Simulation summary

Crystal & Space group & Case & Theory & Remark & Result & lab value \\
\hline
HfSTe & P3m1, #156 & - & DFT (LDA) & - & density of states N(E) averaged over approximately EF ± 0.2 eV 0.238 states/eV per atom; average Fermi velocity 4.003 10⁵ m/s & - \\
CuBi & P63/mmc, #194 & (10-10) slab, slab thickness = 11.3 Å & PBE+D3(BJ) & - & density of states N(E) averaged over approximately EF ± 0.2 eV 0.305 states/eV per atom & - \\
B2 ScCu & - & (110) slab, slab thickness = 18.5 Å & DFT-PBE & - & density of states N(E) averaged over approximately EF ± 0.2 eV 0.826 states/eV per atom & - \\
L10 NiCu & - & - & DFT-PBE & doubtful & density of states N(E) averaged over approximately EF ± 0.2 eV 1.208 states/eV per atom & - \\
CoNiB & Ima2, #46 & (010) slab, slab thickness = 4.9 Å & DFT-PBEsol & - & density of states N(E) averaged over approximately EF ± 0.2 eV 1.047 states/eV per atom; near-EF spin polarization -36.06 %; largest local magnetic moment (spin contribution) 1.154 μB & - \\
Cr2SbTe & P-6m2 & (11-20) surface, 8.0 Å film & DFT-PBEsol & - & density of states N(E) averaged over approximately EF ± 0.2 eV 0.561 states/eV per atom; near-EF spin polarization 26.22 %; largest local magnetic moment (spin contribution) 3.248 μB & - \\
BeGeAs2 & P3m1, #156 & - & DFT-PBE & - & density of states N(E) averaged over approximately EF ± 0.2 eV 0.064 states/eV per atom & - \\
CoCu & P-6m2, #187 & - & DFT-PBE & - & density of states N(E) averaged over approximately EF ± 0.2 eV 0.976 states/eV per atom; average Fermi velocity 3.301 10⁵ m/s; near-EF spin polarization -66.06 %; largest local magnetic moment (spin contribution) 1.600 μB & - \\
ordered Hf0.5Ti0.5C & P4/mmm, #123 & (110) slab, slab thickness = 6.7 Å & rev-vdW-DF2 & - & density of states N(E) averaged over approximately EF ± 0.2 eV 0.244 states/eV per atom & - \\
Nd2CuO4 & I4/mmm, #139 & - & DFT-r2SCAN & - & density of states N(E) averaged over approximately EF ± 0.2 eV 1.246 states/eV per atom; near-EF spin polarization 93.50 %; largest local magnetic moment (spin contribution) 2.823 μB & ordered moment = 1.3 μB (for Nd, 0.4 K, neutron diffraction) \\
TaW & C2/m & - & DFT-PBEsol & - & density of states N(E) averaged over approximately EF ± 0.2 eV 0.663 states/eV per atom & - \\
TiS2 & P-3m1, #164 & atomically thin sheet, 5-layer & rev-vdW-DF2 & - & density of states N(E) averaged over approximately EF ± 0.2 eV 0.167 states/eV per atom & - \\
BaScGeSi & - & (010) film, about 8 Å thick (on the ordered crystal's own axes), with Pb for the outermost Ge & PW91 & - & density of states N(E) averaged over approximately EF ± 0.2 eV 0.787 states/eV per atom & - \\
In & - & (110)-oriented film, ca. 15 Å thick, outermost indium exchanged for tin & DFT-PBEsol & doubtful & density of states N(E) averaged over approximately EF ± 0.2 eV 0.611 states/eV per atom & - \\
LiAuAsCl & Pmmn, #59 & (010) slab, slab thickness = 11.9 Å & DFT-PBE & - & density of states N(E) averaged over approximately EF ± 0.2 eV 0.225 states/eV per atom & - \\
L12 Fe3Pd & Pm-3m, #221 & (111) slab, slab thickness = 6.4 Å & DFT-PBEsol & - & density of states N(E) averaged over approximately EF ± 0.2 eV 1.299 states/eV per atom; near-EF spin polarization -66.43 %; largest local magnetic moment (spin contribution) 2.798 μB & - \\
Ti2WSi6 & C222, #21 & (001) slab, slab thickness = 12.9 Å & DFT-r2SCAN & - & density of states N(E) averaged over approximately EF ± 0.2 eV 0.573 states/eV per atom & - \\
TaN & - & (11-20)-oriented film, ca. 7 Å thick, outermost tantalum exchanged for niobium & DFT-PBEsol & - & density of states N(E) averaged over approximately EF ± 0.2 eV 0.538 states/eV per atom & - \\
ordered NiGe0.5Si0.5 & Pmm2, #25 & (110) slab, slab thickness = 6.8 Å & DFT-PBE & - & density of states N(E) averaged over approximately EF ± 0.2 eV 0.370 states/eV per atom & - \\
BaN2 & C2/c, #15 & - & DFT-r2SCAN & - & density of states N(E) averaged over approximately EF ± 0.2 eV 0.485 states/eV per atom & - \\
SrPb & Cmcm, #63 & (010) slab, slab thickness = 6.1 Å & DFT-PBEsol & - & density of states N(E) averaged over approximately EF ± 0.2 eV 0.430 states/eV per atom & - \\
Al & - & - & DFT (LDA) & - & density of states N(E) averaged over approximately EF ± 0.2 eV 0.410 states/eV per atom; average Fermi velocity 14.38 10⁵ m/s & - \\
LaIn3 & Pm-3m & (111) surface, 5.5 Å film & PBE+D3(BJ) & - & density of states N(E) averaged over approximately EF ± 0.2 eV 0.549 states/eV per atom & - \\
MoSi2-type Au2Al & - & (110) slab, slab thickness = 7.0 Å & DFT-PBE & - & density of states N(E) averaged over approximately EF ± 0.2 eV 0.312 states/eV per atom & - \\
IrCo & C2/m, #12 & (001) slab, slab thickness = 12.9 Å & RPBE & - & density of states N(E) averaged over approximately EF ± 0.2 eV 1.446 states/eV per atom; near-EF spin polarization -15.72 %; largest local magnetic moment (spin contribution) 1.645 μB & - \\
CoNiSi4 & P4/mmm & (101) surface, 6.2 Å film & DFT-PBEsol & doubtful & density of states N(E) averaged over approximately EF ± 0.2 eV 0.234 states/eV per atom & - \\
NiCuAl & Cm, #8 & (010) slab, slab thickness = 4.1 Å & DFT-PBE & - & density of states N(E) averaged over approximately EF ± 0.2 eV 0.830 states/eV per atom & - \\
TiNbRu2 & P4/mmm, #123 & - & DFT-PBEsol & - & density of states N(E) averaged over approximately EF ± 0.2 eV 0.753 states/eV per atom; average Fermi velocity 3.534 10⁵ m/s & - \\
PbSiGe2 & R3m, #160 & (11-20) slab, slab thickness = 8.5 Å & DFT-PBEsol & doubtful & density of states N(E) averaged over approximately EF ± 0.2 eV 0.229 states/eV per atom & - \\
WSi2 & - & (001)-oriented film, around 8 Å in thickness & DFT-PBE & - & density of states N(E) averaged over approximately EF ± 0.2 eV 0.620 states/eV per atom & - \\
TiNbC2 & R-3m & - & DFT-PBE & - & density of states N(E) averaged over approximately EF ± 0.2 eV 0.325 states/eV per atom; average Fermi velocity 6.031 10⁵ m/s & - \\
tetragonal Mn2As & - & (001) slab, slab thickness = 12.6 Å & DFT-PBEsol & - & density of states N(E) averaged over approximately EF ± 0.2 eV 1.058 states/eV per atom; near-EF spin polarization -40.65 %; largest local magnetic moment (spin contribution) 3.383 μB & - \\